Within PBEsol, TiSi [No. 65] (+2.25% isotropic strain within the (001) plane) (remark: without LO-TO splitting) is found to have a top optical phonon of 359 cm-1. MgGeN2 [R3m] (+2% biaxial strain in the (0001) plane) was studied in PBE (remark: without LO-TO splitting), where its top optical phonon equals 778 cm-1. Within r²SCAN+D3(BJ), AlPS$_{4}$ [No. 23] (+2.4% biaxial (001) strain at constant perpendicular cell length) (remark: without LO-TO splitting) is found to have a top optical phonon of 579 cm-1. A 2D form of ZrSSe (at the lattice parameters of SnSSe) was studied in MACE-MPA-0 (machine-learned potential) (remark: without LO-TO splitting), where its top optical phonon equals 289 cm-1. ScCrGa$_{2}$ [No. 123] was studied in MACE-MPA-0 (machine-learned potential) (remark: not the ground state; without LO-TO splitting), where its top optical phonon equals 197 cm-1. CsAlBrF$_{2}$ [No. 44] was studied in PBE (remark: without LO-TO splitting), where its top optical phonon equals 749 cm-1. Within PBE, HfZrSi$_{2}$O$_{8}$ [No. 119] (uniaxial [100] strain of -1.2%) (remark: without LO-TO splitting) is found to have a top optical phonon of 987 cm-1. When unstrained HfZrSi2O8 (alloy, I41/amd) is measured, the highest zone-centre phonon is 1014 cm⁻¹ (Raman spectroscopy). Pb3Hf2O7 [I4/mmm] was studied in PBEsol (remark: without LO-TO splitting), where its top optical phonon equals 709 cm-1. ZrVN$_{2}$ [No. 156] (at the lattice parameters of NbVN$_{2}$) was studied in PET-OMAD-S (machine-learned potential) (remark: without LO-TO splitting), where its top optical phonon equals 622 cm-1. Within MACE-MPA-0 (machine-learned potential), Sr$_{4}$Bi$_{2}$O [No. 139] (remark: without LO-TO splitting) is found to have a top optical phonon of 242 cm-1. Within MACE-MPA-0 (machine-learned potential), Nd$_{2}$HgSiO$_{6}$ [No. 123] (remark: without LO-TO splitting) is found to have a top optical phonon of 982 cm-1. Within SevenNet-l3i5 (machine-learned potential), VFePd$_{3}$Ni$_{3}$ [No. 115] (remark: without LO-TO splitting) is found to have a top optical phonon of 253 cm-1. TiN [Fm-3m] (on the lattice of ScN) was studied in PBEsol (remark: without LO-TO splitting), where its top optical phonon equals 332 cm-1. A 2D form of NbCoTe$_{2}$ (both in-plane lattice constants changed by -2%) was studied in PBEsol (remark: without LO-TO splitting), where its top optical phonon equals 309 cm-1. Within MACE-MPA-0 (machine-learned potential), MgIr$_{4}$O$_{8}$ [No. 160] (remark: without LO-TO splitting) is found to have a top optical phonon of 531 cm-1. Within SevenNet-0 (machine-learned potential), CoAg$_{2}$ [No. 164] (remark: not the ground state; without LO-TO splitting) is found to have a top optical phonon of 199 cm-1. HfW$_{2}$Si$_{6}$ [No. 12] was studied in PET-OMat-S (machine-learned potential) (remark: without LO-TO splitting), where its top optical phonon equals 393 cm-1. Li$_{2}$AgSb [No. 225] was studied in LDA (remark: doubtful: differences from other cells or methods may come from unequal k-meshes, smearings or other settings; without LO-TO splitting), where its top optical phonon equals 333 cm-1. KFeTi$_{2}$O$_{6}$ [No. 123] was studied in PET-OMat-S (machine-learned potential) (remark: without LO-TO splitting), where its top optical phonon equals 690 cm-1. CdHg4S4Te [R3m] was studied in Stillinger-Weber (force field) (remark: without LO-TO splitting), where its top optical phonon equals 361 cm-1. ZnSnO3 [R3m] (-1.2% biaxial strain in the (0001) plane) was studied in LDA (remark: without LO-TO splitting), where its top optical phonon equals 592 cm-1. Within PET-OMAD-S (machine-learned potential), AsAlNSb [No. 156] (remark: without LO-TO splitting) is found to have a top optical phonon of 657 cm-1. C [No. 69] was studied in GFN1-xTB (tight binding) (remark: without LO-TO splitting), where its top optical phonon equals 1502 cm-1. In experiments on C (Fmmm), the highest zone-centre phonon is 1584 cm⁻¹ (nanostructure, Raman). LiOH [P4/nmm] (-1.6% uniaxial strain along [110]) was studied in PBEsol+D3(BJ)-ATM (remark: without LO-TO splitting), where its top optical phonon equals 3735 cm-1. In experiments on unstrained LiOH (P4/nmm), the highest zone-centre phonon is 3678 cm⁻¹ (powder, infrared absorption). Within PET-MAD-S 1.6 (machine-learned potential), Mg$_{3}$BiPAs$_{2}$ [No. 187] (remark: without LO-TO splitting) is found to have a top optical phonon of 417 cm-1. B4 ZnO (under uniaxial strain of +2.4% in the [0001] direction, other dimensions fixed) was studied in LDA (remark: without LO-TO splitting), where its top optical phonon equals 560 cm-1. In the lab, unstrained ZnO (P63mc) shows a highest zone-centre phonon of 551.7 cm⁻¹ (single crystal, 10 K, inelastic neutron scattering). Ba$_{3}$Pb$_{2}$O$_{7}$ [No. 139] was studied in MACE-MPA-0+D3(BJ) (machine-learned potential) (remark: without LO-TO splitting), where its top optical phonon equals 550 cm-1. trigonal Te [P3121] (+3% biaxial strain in the (0001) plane) was studied in PET-OMat-S+D3(BJ) (machine-learned potential) (remark: without LO-TO splitting), where its top optical phonon equals 122 cm-1. Experimentally, unstrained Te (P3221) has a highest zone-centre phonon of 141 cm⁻¹ (Raman at room temperature). GaAl3O6 [R3] was studied in PBE (remark: without LO-TO splitting), where its top optical phonon equals 701 cm-1. Within PBE, MgAgAs-type LuNiSb (remark: without LO-TO splitting) is found to have a top optical phonon of 183 cm-1. HfNbC$_{2}$ [No. 123] was studied in PBE (remark: without LO-TO splitting), where its top optical phonon equals 619 cm-1. Within PBEsol, InPt [No. 221] (remark: without LO-TO splitting) is found to have a top optical phonon of 129 cm-1.